Sc4Ni6SiGe in P-3m1; DFT (LDA); density of states N(E) averaged over approximately E_F ± 0.4 eV: 0.632 states/eV per atom
HfTiNbSn in P4mm, -0.8% biaxial strain in the (001) plane; DFT-HSE06; density of states N(E) averaged over approximately E_F ± 0.2 eV: 0.451 states/eV per atom; mean carrier speed at the Fermi energy: 5.121 10⁵ m/s; elastic strain energy: 1.668 meV/atom; average in-plane stress (tensile positive): -1.763 GPa
Mn2AgAl3 in P4/mmm, [001] axis strained uniaxially by -3%; DFT-PBEsol; elastic strain energy: 1.817 meV/atom; uniaxial tensile stress (negative in compression): -1.354 GPa
CrCu5 in Cmmm, at the lattice parameters of CrNi5; PBEsol+DMFT; largest persistent d-electron local moment in the paramagnet: 3.661 μ_B; largest instantaneous d-shell magnetic moment: 3.848 μ_B
Rb2GeClBr5 in I4mm, at the lattice parameters of Cs2GeClBr5; DFT-r2SCAN (remark: doubtful); reciprocal of the direction-averaged inverse hole effective mass: 1.325 m₀
K2AgMnBr6 in C2/m, ferromagnetic configuration; DFT (LDA) (remark: doubtful: it includes the strain energy of another functional's geometry); E_form: -1.23 eV atom⁻¹
magnesium indium selenide in I-4; DFT-PBEsol; Hill shear modulus: 14.97 GPa; isotropic Young's modulus in the Voigt–Reuss–Hill (VRH) scheme: 38.23 GPa; single-crystal elastic constant C11: 37.89 GPa; single-crystal elastic constant C12: 21.85 GPa; single-crystal elastic constant C13: 23.85 GPa
TiSSe in I212121; GW (G0W0@PBE); theoretical minimum direct band gap: 2.633 eV
rhombohedral LaGaO3 in R-3c, at 4.5 GPa; MS1; volume per atom: 11.6 Å3/atom [experiment: LaGaO3 (R-3c) at ambient pressure: volume 11.91 Å³/atom (diffraction)]
SnSi2O6 in C222, biaxial ε_∥ = +1.2%, (001) plane; mBJ (remark: doubtful); reciprocal of the direction-averaged inverse hole effective mass: 2.598 m₀
V2CoIrSi2 in P-4m2; SevenNet-0 (machine-learned potential); Hill shear modulus: 30.21 GPa; isotropic Young's modulus in the Voigt–Reuss–Hill (VRH) scheme: 85.86 GPa; single-crystal elastic constant C11: 203.2 GPa; single-crystal elastic constant C12: 172.7 GPa; single-crystal elastic constant C13: 164.2 GPa; single-crystal elastic constant C33: 230.0 GPa
AuIn3P2Te2 in P-4m2; PBEsol+D3(BJ); lowest zone-center optical phonon frequency (negative if imaginary): 11.52 cm-1